According to HSE06, NbMg2N3 in C2/c has a CBM effective mass of 0.60 m_0.

At the r2SCAN level, an Y_Ba center in CuBa in R-3m (1 in 14) shows a substitution energy of 0.20 eV.

According to r²SCAN+D3(BJ)-ATM, a neutral S interstitial in BaCaZnS3 in Cmcm (36-atom cell, from the pure elements) has a defect formation enthalpy ΔH_f of 1.27 eV.

At the HSE06 level, a Zn_Cd center in α-cadmium diphosphide (1 in 8) shows a calculated largest eigenvalue gap in the neighborhood of the Fermi level of 2.068 eV and a calculated electronic gap between occupied and empty levels of 2.068 eV. Experimentally, undoped CdP2 (P43212) has a band gap of 2.06 eV (single crystal, 300 K).

According to PBEsol, Co2MgAs2 in Fmmm has a polycrystalline longitudinal sound velocity of 5.003 km s⁻¹, a transverse wave speed c_T in a polycrystalline solid of 2.217 km s⁻¹ and a Debye temperature (elastic) of 303.6 K.

At the TASK level, the (110) facet of wurtz-stannite CdLi2GeS4 (10.2 Å film) shows an electron affinity of 2.26 eV.

According to PBEsol, the (11-20) surface of LaRhGa in P63/mmc (4.4 Å film) has a vacuum work function of 3.06 eV.

According to HSE06, the (100) facet of Sn2Al2La3 in Immm (6.6 Å film) (remark: doubtful: it includes the strain energy of another functional's geometry) has an E_surf of 1.06 J m-2.

According to TM, the (100) facet of Ru2BaBP in I4mm (4.0 Å film) (remark: doubtful) has a density of states N(E) averaged over approximately E_F ± 0.2 eV of 0.518 states/eV per atom.

At the r2SCAN level, the (11-20) facet of NbTiHfN3 in P3m1 (6.2 Å film) shows a vacuum work function of 3.22 eV.

At the PBEsol level, Cd substituting for Al in ScRhGaAl4 in P4/mmm (1 in 16) shows a substitution energy of 0.73 eV.

According to LDA, the (110) facet of half-Heusler RuZrSb (6.6 Å film) has a density of states N(E) averaged over approximately E_F ± 0.2 eV of 1.191 states/eV per atom.

According to HISS, MnRuNiGa in F-43m has a density of states N(E) averaged over approximately E_F ± 0.4 eV of 0.287 states/eV per atom, a spin polarisation of the electronic states near the Fermi level of 16.57 % and a maximum local spin moment of 4.120 μ_B.

According to PET-OMAD-S (machine-learned potential), a Hf_Ta center (next to 4 Ga, 8 Ta and 3 Zr) in Ga2Ta3Zr in Fmm2 (1 in 18) has a substitution energy of -0.40 eV.

At the HLE16 level, ordered Sn1.5SiGe0.5N4 in Cm shows a CBM effective mass of 0.22 m_0.

At the OFR2 level, Rh2CaP2 in I4/mmm shows a density of states N(E) averaged over approximately E_F ± 0.4 eV of 0.528 states/eV per atom.

At the HSE12 level, a two-dimensional (2D) nanosheet of PtHf3S8 in P2/m (2 layers) shows a calculated smallest direct gap of 2.375 eV and a hole eff. mass (directional harmonic avg.) of 0.374 m_0.

At the PBEsol level, SnIr2La5 in Fmmm shows a density of states N(E) averaged over approximately E_F ± 0.4 eV of 0.940 states/eV per atom.

At the r2SCAN level, a Fe_Ni center (site 3 of 3) in Ni5Pt6Si in C2/m (1 in 15) (remark: doubtful) shows a density of states N(E) averaged over approximately E_F ± 0.4 eV of 0.765 states/eV per atom and a net spin magnetisation per cell of 19.93 μ_B.

According to rVV10, a Cl_S center in KN2O2SF5 in P2_1/m (1 in 4) has a substitution energy of 6.80 eV.

According to HSE06, a F_Cl center in AuRb4I2Cl in P2/m (1 in 4) has an a of 8.735 Å, a unit cell dimension b of 5.016 Å, a unit-cell parameter c of 8.726 Å, an average of the 6 shortest interatomic distances from the doping site of 3.208 Å and a volumetric strain based on volume per atom of -2.217 %.

According to HISS, the (100) surface of Ba5SSe4 in Immm (6.9 Å film) has a calculated bandgap energy of 2.17 eV.

According to HSEsol, the (001) facet of ordered Sn0.4Ge0.2Si0.4 in C2/m (11.5 Å film, hydrogen-capped) (remark: doubtful: this k-mesh is coarse for a metal) has an electron affinity of 3.75 eV.

At the PET-OMat-S (machine-learned potential) level, a K_Sr center in LaCa3Sr2Te6 in C2/m (1 in 6) shows a substitution energy of 0.65 eV.

According to r²SCAN+D4, a neutral Ga-on-Au antisite (site 1 of 3) in Sr2Au4Ga3Al in P-4m2 (30-atom cell, from the pure elements) (remark: doubtful: it includes the strain energy of another functional's geometry) has a defect formation enthalpy ΔH_f of 0.21 eV.

According to r²SCAN+D4, a F_O center in CuCaO2 in P4/mmm (1 in 16) has a substitution energy of -1.31 eV.

At the PBEsol level, Se substituting for C (next to 3 Hf and 3 Ti) in TiHf2C2N in P3m1 (1 in 8) shows a density of states N(E) averaged over approximately E_F ± 0.4 eV of 0.292 states/eV per atom.

At the MACE-MPA-0 (machine-learned potential) level, Ba2SrEuPd4Zn4 in C2/m shows a Debye temperature (elastic) of 187.6 K.

At the r2SCAN level, Pt3Fe2W in P4/mmm shows a density of states N(E) averaged over approximately E_F ± 0.4 eV of 0.586 states/eV per atom, a spin polarisation of the electronic states near the Fermi level of -29.05 % and a maximum local spin moment of 3.257 μ_B.

According to PBEsol+DMFT, Fe3Ni in Pm-3n has a largest long-lived d-shell local moment in the paramagnetic state of 1.979 μ_B and an instantaneous d-shell moment (maximum over sites) of 2.466 μ_B.

According to r²SCAN+rVV10, a Pb_Sc center (site 2 of 4) in InSc4YN6 in Pm (1 in 16) has a substitution energy of 7.12 eV.

At the r2SCAN level, the (10-10) facet of Ga3AuLa3Ge2 in P-62m (18.9 Å film) shows a mean nearest-neighbour distance of 2.810 Å, a slab thickness d between the centres of the outermost atoms of 18.09 Å and a closest atom–atom distance of 2.577 Å.